* L11 NiCu [R-3m]: PBEsol unit cell dimension a 2.473 angstrom, lattice parameter c 12.20 angstrom, ρ 9.425 g cm⁻³, mean nearest-neighbour distance 2.473 angstrom, minimum interatomic distance 2.473 angstrom
* Mg2ZnO3 [P-3m1], Ga substituting for Zn, 1 in 4: r2SCAN unit cell dimension a 3.007 angstrom, lattice parameter c 7.365 angstrom, average nearest-neighbor distance at the 6-coordinate dopant site 2.156 angstrom, ΔV_atom/V_atom 2.110 %
* HfZr2S2Se2Te2 [No. 5], substitutional tantalum impurity at the zirconium site (Ta_Zr) (site 1 of 2), sublattice concentration 1/6: r²SCAN+D3(BJ) unit cell dimension a 6.525 angstrom, b lattice parameter 11.27 angstrom, lattice parameter c 6.519 angstrom, average nearest-neighbor distance at the 6-coordinate dopant site 2.632 angstrom, ΔV_atom/V_atom -1.998 %
* Ge3Si [No. 166]: PBEsol unit cell dimension a 3.975 angstrom, lattice parameter c 38.92 angstrom
* Hf3Nb5N8 [Pmm2]: PBEsol unit cell dimension a 3.016 angstrom, b lattice parameter 10.94 angstrom, lattice parameter c 5.230 angstrom
* B2 ScRu [Pm-3m]: PBEsol unit cell dimension a 3.167 angstrom, ρ 7.633 g cm⁻³, mean nearest-neighbour distance 2.743 angstrom, minimum interatomic distance 2.743 angstrom [experiment: a = 3.203 Å (experimental lattice constant quoted from earlier work), density = 7.4 g/cm³ (B2)]
* GeSiO4 [No. 14]: PBEsol unit cell dimension a 5.120 angstrom, b lattice parameter 4.322 angstrom, lattice parameter c 5.119 angstrom, ρ 5.287 g cm⁻³, mean nearest-neighbour distance 1.787 angstrom, β (conventional cell) 114.0 degrees
* B2 RuAl: r2SCAN unit cell dimension a 2.983 angstrom [experiment: a = 2.992 Å (quoted from Fleischer et al.)]
* Mn3Co3Sn2 [Amm2], Ti substituting for Mn (site 1 of 2), 16.7% Ti: PBE unit cell dimension a 4.354 angstrom, b lattice parameter 5.672 angstrom, lattice parameter c 9.196 angstrom, average nearest-neighbor distance at the 12-coordinate dopant site 2.745 angstrom, ΔV_atom/V_atom 2.559 %
* Pb5S2Se3 [No. 12]: PBE unit cell dimension a 14.38 angstrom, b lattice parameter 4.338 angstrom, lattice parameter c 10.62 angstrom, ρ 7.697 g cm⁻³, mean nearest-neighbour distance 3.038 angstrom, β (conventional cell) 119.5 degrees
* AgCu5Sn2 [No. 25]: r2SCAN unit cell dimension a 4.330 angstrom, b lattice parameter 5.789 angstrom, lattice parameter c 4.760 angstrom
* GeSi9C2 [Pm]: PBEsol unit cell dimension a 6.269 angstrom, b lattice parameter 3.553 angstrom, lattice parameter c 8.771 angstrom
* Mg3CdZn4S8 [No. 6], substitutional aluminum impurity at the zinc site (Al_Zn) (site 3 of 4), doped with 25% aluminum: PBE unit cell dimension a 6.777 angstrom, b lattice parameter 4.082 angstrom, lattice parameter c 12.89 angstrom, average nearest-neighbor distance at the 4-coordinate dopant site 2.338 angstrom, ΔV_atom/V_atom 1.525 %
* Na2Mn2PAs [No. 99], substitutional antimony impurity at the phosphorus site (Sb_P), sublattice concentration 1/4: PBEsol unit cell dimension a 3.788 angstrom, lattice parameter c 7.380 angstrom, average nearest-neighbor distance at the 4-coordinate dopant site 2.575 angstrom, ΔV_atom/V_atom 4.777 %
* ZrSeTe [No. 187]: rev-vdW-DF2 unit cell dimension a 3.781 angstrom, lattice parameter c 13.41 angstrom
* Cd2SeTe [No. 160], substitutional antimony impurity at the cadmium site (Sb_Cd) (next to 3 Se and 1 Te), sublattice concentration 1/14: PBE unit cell dimension a 4.567 angstrom, lattice parameter c 22.18 angstrom, average nearest-neighbor distance at the 4-coordinate dopant site 2.966 angstrom, ΔV_atom/V_atom 1.427 %